With DFT (r2SCAN), we obtain for Sn substituting for Si in TaSi2 (P3112) (1 in 18) a density of states within about 0.4 eV of the Fermi energy of 0.287 states/eV per atom. Calculations on Zr$_{4}$TiMn$_{7}$V$_{4}$ (I4mm) with DFT-PBEsol yield a cell volume per atom of 13.8 Å3/atom. Calculations on Fe2B (I4/mcm) with DFT-PBEsol yield a density of states within about 0.4 eV of the Fermi energy of 0.875 states/eV per atom, a spin polarisation in the vicinity of the Fermi level of -4.53 % and a largest local magnetic moment (spin contribution) of 1.692 μ_B. Experimentally, it has an ordered moment of 1.9 μB (tetragonal CuAl2-type, for Fe). Calculations on a nitrogen-on-oxygen substitution (NO) (next to 2 Al, 1 Mg and 1 Zn) in MgZnAl$_{4}$O$_{8}$ (R3m) (1/16 substitution) with hybrid DFT (HSE06) yield a theoretical HOMO-LUMO energy gap ΔE$_{HL}$ of 2.134 eV, a net spin magnetisation per cell of 1 μ_B and a largest local magnetic moment (spin contribution) of 0.491 μ_B. Calculations on Ga substituting for Sn in HfSnO4 (P-421m) (1 in 4) with MS-PBEl (remark: doubtful) yield a net spin magnetisation per cell of 0.926 μ_B. With vdW-DF3-opt2, we obtain for Sc$_{2}$InS (R3m) a frequency of the lowest Γ-point optical mode (negative values denote imaginary frequencies) of 87.27 1/cm. With HSE06+D3(BJ), we obtain for a sheet of Mo2Se3Te (Pm) (1 layer) a theoretical minimum direct energy gap of 0.499 eV. Measurements on Mo2Se3Te (alloy, P63/mmc) find an optical gap of 1.42 eV (1 layer, photoluminescence peak). Calculations on a hafnium-on-tin substitution (HfSn) in ilmenite-type calcium tin oxide (1/8 substitution) with r2SCAN+D3(BJ) yield a theoretical largest energy gap near the Fermi level of 3.966 eV and a theoretical HOMO-LUMO energy gap ΔE$_{HL}$ of 3.966 eV. When undoped CaSnO3 (R-3) is measured, the band gap is 4.4 eV (powder, optical absorption). With HSE06+D3(BJ), we obtain for a neutral In vacancy (site 2 of 6) in In6SSe8 (Cm) (45-atom cell, from the pure elements) (remark: doubtful: it includes the strain energy of another functional's geometry) a defect formation energy of 4.06 eV. Calculations on a Pt$_{5}$Sn(100) slab (C2/m) (t$_{film}$ = 16.7 Å) with DFT-PBEsol yield a theoretical band-gap energy of 0.00 eV. With GAM, we obtain for a TlCuBiCl$_{6}$(100) slab (C2) (t$_{film}$ = 10.4 Å) a largest local magnetic moment (spin contribution) of 0.455 μ_B. Calculations on YLuBiSbO8 (C2) with SevenNet-0 (machine-learned potential) yield a cell volume per atom of 13.0 Å3/atom.